{"compound": "NOSb", "space_group": "#9", "system": "(001) in-plane biaxial strain of +1%, no out-of-plane cell relaxation", "method": "PET-OMat-S (machine-learned potential)", "lowest optical phonon at the zone centre (negative if imaginary) [cm⁻¹]": 137.7}
{"compound": "B6Ni5Pd", "space_group": "#8", "method": "r2SCAN meta-GGA", "remark": "without LO-TO splitting", "highest zone-center phonon frequency [cm-1]": 776}
{"compound": "ZnTe", "space_group": "F-43m", "system": "-0.5% biaxial strain in the (001) plane", "method": "DFT-LDA", "energy relative to the unstrained cell [meV/atom]": 0.323, "mean in-plane stress, positive in tension [GPa]": -0.375}
{"compound": "Nb4N3", "space_group": "R-3m", "method": "r2SCAN meta-GGA", "formation energy [eV/atom]": -1.0}
{"compound": "As2Ba3P", "space_group": "#189", "method": "r2SCAN meta-GGA", "mean electron effective mass [m_e]": 0.28}
{"compound": "WCu5", "space_group": "R32", "method": "HSE06 hybrid DFT", "remark": "doubtful: the cells may be in different spin or electronic states, so their differences needn't come from the stated change", "density of states within about 0.2 eV of the Fermi level [states/eV per atom]": 0.311}
{"compound": "Ag2Sc3Zn3", "space_group": "#189", "method": "r2SCAN meta-GGA", "formation energy [eV/atom]": -0.2}
{"compound": "GeOsZr", "space_group": "#189", "method": "SevenNet-l3i5 (machine-learned potential)", "volume [Å³/atom]": 17}
{"compound": "monoclinic barium bismuth oxide", "space_group": "#12", "system": "(001) in-plane biaxial strain of +2%, no out-of-plane cell relaxation", "method": "DFT (PBEsol)", "remark": "without LO-TO splitting", "highest zone-center phonon frequency [cm-1]": 438, "lab value": "unstrained BaBiO3 (breathing-distorted perovskite, C2/m): highest zone-centre phonon = 565 cm⁻¹ (Raman scattering)"}
{"compound": "Cu3KSSe", "space_group": "#156", "method": "HSE03", "calculated smallest direct gap [eV]": 2.527, "hole mass (harmonic mean over directions) [m_e]": 0.706}
{"compound": "F2HNa", "space_group": "#194", "method": "DFT (PBEsol)", "volume [Å³/atom]": 12, "lab value": "F2HNa (R-3m): volume = 11.98 Å³/atom (diffraction)"}
{"compound": "Y2Cu3Ga", "space_group": "Cm", "method": "DFT (PBEsol)", "longitudinal speed of sound in a polycrystal [km/s]": 4.343, "transverse speed of sound in a polycrystal [km/s]": 2.028, "elastic Debye temperature [K]": 260.9}
{"compound": "Au4LaSb", "space_group": "#216", "method": "PET-OMat-S (machine-learned potential)", "longitudinal speed of sound in a polycrystal [km/s]": 2.827, "transverse speed of sound in a polycrystal [km/s]": 0.747, "elastic Debye temperature [K]": 90.41}
{"compound": "BiScSe", "space_group": "#139", "method": "DFT-LDA", "remark": "doubtful: the k-mesh, or the interpolation on it, may be too coarse", "density of states within about 0.2 eV of the Fermi level [states/eV per atom]": 0.127}
{"compound": "AgCaNi2Zn2", "space_group": "#164", "system": "in the unit cell of CaAu2AgZn2", "method": "HSE03", "remark": "without LO-TO splitting", "highest zone-center phonon frequency [cm-1]": 183}
{"compound": "AsB4P2Sb", "space_group": "#156", "method": "mBEEF", "hole mass (harmonic mean over directions) [m_e]": 0.332}